Computed values

| formula | space group | system | experimental value | method | remark | result |
|---|---|---|---|---|---|---|
| Ti3Si4C7 | R3m, No. 160 | - | - | r²SCAN | - | lowest ω_opt(Γ) (< 0 if imaginary) 49.99 1/cm; direction-averaged optical dielectric constant 11.06; polarization-averaged long-wavelength refractive index 3.326 |
| Ti2In2N | R-3m | - | - | r²SCAN | - | unit-cell edge length a 3.138 Å; lattice constant c 28.96 Å; ρ_calc 6.845 g/cm^3; ⟨d_NN⟩ 2.390 Å |
| K2CdCl2Br2 | I4/mmm, No. 139 | constrained to the Rb2CdCl2Br2 lattice | - | HSE06 | without LO-TO splitting | maximum zone-center phonon frequency (no LO-TO splitting) 219 1/cm |
| Zr4InSnN2 | P-6m2, No. 187 | - | - | WC | - | average volume per atom 17.1 A^3/atom |
| Mg4HgS2Se3 | R3m, No. 160 | - | - | r2SCAN+D3(BJ) | - | calculated E_g^dir 1.246 eV |
| Ca4AsSbO | I4mm, No. 107 | - | - | PBEsol | - | direction-averaged hole mass m_h (harmonic mean) 0.291 m0; shear modulus (VRH average) 36.98 GPa; Hill Young's modulus E_H 90.19 GPa; c11 116.2 GPa; c12 28.32 GPa |
| magnesium metaphosphate | C2/m, No. 12 | - | - | optB88-vdW | - | electron effective mass m* 0.48 m0 |
| LaYAgZn | F-43m, No. 216 | - | - | PBEsol | - | DOS within ~0.2 eV of E_F 1.071 states/eV per atom; average Fermi velocity 3.002 10⁵ m/s |
| MgZnTe2 | P-4m2 | -2.4% uniaxial strain along [001] | - | r²SCAN | - | average volume per atom 30.9 A^3/atom |
| Ga2Al2BP5 | R3m, No. 160 | - | - | PET-OMAD-S (machine-learned potential) | - | average volume per atom 18.5 A^3/atom |
| Sn3S4Se2 | C2/m, No. 12 | - | - | r2SCAN+D3(BJ) | doubtful | electron effective mass m* 0.40 m0 |
| TaRh2Cu | Fm-3m, No. 225 | - | - | PBEsol | - | formation energy per atom -0.44 eV/atom |
| C2N2 | Pbca | at 3 GPa | - | LDA | - | calculated E_g^dir 4.144 eV |
| 4H-zinc sulfide | - | uniaxial strain ε = +1% along [0001] | - | BEEF-vdW | - | energy difference ΔE with respect to the unstrained lattice 0.623 meV/atom; axial stress under uniaxial loading (tensile positive) 1.127 GPa |
| Ta2NbWRu2 | Cmmm | - | - | mBEEF | - | DOS within ~0.2 eV of E_F 0.662 states/eV per atom |
| Ba3SiSeS3O | R3m, No. 160 | - | - | PBEsol | - | static k value 12.8 |
| KAgSe | P63/mmc, No. 194 | - | - | r²SCAN | - | calculated E_g^dir 0.546 eV |
| silver aluminum sulfide | P-4m2, No. 115 | at p = 0.5 GPa | - | PBEsol | without LO-TO splitting | maximum zone-center phonon frequency (no LO-TO splitting) 460 1/cm |
| B5N2As2Sb | R3m | - | - | GFN1-xTB (tight binding) | without LO-TO splitting | maximum zone-center phonon frequency (no LO-TO splitting) 923 1/cm |
| HfPtSi | Imm2 | - | - | MACE-MPA-0 (machine-learned potential) | - | shear modulus (VRH average) 65.89 GPa; Hill Young's modulus E_H 177.3 GPa; relative energy vs. the F-43m polymorph -46.55 meV/atom; Poisson's ratio (Voigt–Reuss–Hill average) 0.345; v_L (polycrystal) 4.585 km/s; transverse acoustic velocity v_T in polycrystalline form 2.229 km/s |
| TaNbSi | Fmmm, No. 69 | - | - | HSE06 | without LO-TO splitting | maximum zone-center phonon frequency (no LO-TO splitting) 432 1/cm |
| LuScGa4S8 | C2/m, No. 12 | - | - | LDA | - | DOS within ~0.4 eV of E_F 0.305 states/eV per atom |
| Rh2IrSb | I4/mmm, No. 139 | - | - | LDA | - | DOS within ~0.2 eV of E_F 1.354 states/eV per atom; average Fermi velocity 2.436 10⁵ m/s |
| Cu2AgB | R3m, No. 160 | - | - | PET-OMat-S (machine-learned potential) | - | formation energy per atom 0.40 eV/atom |
| PbTi2O5 | Pmmn, No. 59 | - | - | evGW@r2SCAN | - | calculated band gap E_g 5.18 eV |
| Zn2Ge3O8 | C2/m | - | - | r²SCAN | doubtful | direction-averaged hole mass m_h (harmonic mean) 1.598 m0 |
| Ga5PAs4 | I-4m2 | on the lattice of In5PAs4 | unstrained GaP0.2As0.8 (alloy, F-43m): band gap 1.65 eV (300 K, direct, electroreflectance) | mTASK | doubtful: the gap is so narrow that the bands may be crossed or inverted | calculated E_g^dir 0.038 eV |
| Ga4BAs3Sb2 | R3m | - | - | HISS | - | calculated band gap E_g 0.00 eV |
| CuGaSe2 | P-4m2 | - | CuGaSe2 (I-42d): highest zone-centre phonon 257 cm⁻¹ (polarised infrared reflectivity) | LDA | without LO-TO splitting | maximum zone-center phonon frequency (no LO-TO splitting) 265 1/cm |
| InAl3P4 | P-43m | on the lattice of InAl3As4 | - | HSE06 | - | calculated E_g^dir 2.525 eV |
| CdHgZn2S4 | P-42m, No. 111 | - | - | Stillinger-Weber (force field) | - | B_0 76 GPa |
| CaAg2Se2 | P-3m1 | - | - | vdW-DF2 | - | direction-averaged hole mass m_h (harmonic mean) 0.205 m0; shear modulus (VRH average) 17.78 GPa; Hill Young's modulus E_H 47.02 GPa; c11 67.78 GPa; c12 33.20 GPa |